## Al5Cu5Fe2Y (Cm, No. 8)
GGA-PBE results
average volume per atom: 14.4 Å³ per atom

## PdPt (Imma, No. 74)
r²SCAN results
average volume per atom: 15.1 Å³ per atom

## 2H-molybdenum(IV) telluride
r2SCAN+rVV10 results
average volume per atom: 25.8 Å³ per atom
experimental value: volume = 24.96 Å³/atom (diffraction)

## orthorhombic NiGe (Pnma)
PET-OMat-S (machine-learned potential) results
average volume per atom: 13.6 Å³ per atom
experimental value: volume = 13.40 Å³/atom (diffraction)

## Pd (palladium)
GGA-PBEsol results
average volume per atom: 14.6 Å³ per atom
experimental value: volume = 14.75 Å³/atom (diffraction)

## ordered Sn0.5Ge0.125Si0.375 (Pmm2, No. 25), biaxial ε∥ = -2.4%, (010) plane
GGA-PBE results
average volume per atom: 27.4 Å³ per atom

## α-Zr (P63/mmc)
GGA-PBE results
average volume per atom: 23.4 Å³ per atom
experimental value: volume = 23.28 Å³/atom (diffraction)

## GeSi2N4 (Cc, No. 9)
PET-OMAD-S (machine-learned potential) results
average volume per atom: 10.2 Å³ per atom

## MgGeTe3 (Pm, No. 6)
rev-vdW-DF2 results
average volume per atom: 30.0 Å³ per atom

## Ru7W3Ti3 (R3m, No. 160), biaxial ε∥ = -2.4%, (0001) plane
PET-OMat-S (machine-learned potential) results
average volume per atom: 14.9 Å³ per atom

## ordered Mg0.5Zn0.5O (P3m1, No. 156), uniaxial [0001] strain of -3%
PBE+D3(BJ) results
average volume per atom: 11.8 Å³ per atom

## Sn2LaKO6 (I-42m, No. 121), biaxial ε∥ = -2.25%, (001) plane
MACE-MPA-0 (machine-learned potential) results
average volume per atom: 13.3 Å³ per atom

## Ti2HfBa3O9 (P4mm, No. 99), uniaxial [001] strain of -3%
r2SCAN+rVV10 results
average volume per atom: 13.1 Å³ per atom

## Pb2TlCsF6 (R3, No. 146), biaxial ε∥ = +1%, (0001) plane
GGA-PBE results
average volume per atom: 22.7 Å³ per atom

## Ga2TaScAs2 (F222, No. 22)
DFT-LDA results
average volume per atom: 16.3 Å³ per atom

## ordered In0.4Sc0.6N (Immm, No. 71)
GGA-PBEsol results
average volume per atom: 11.8 Å³ per atom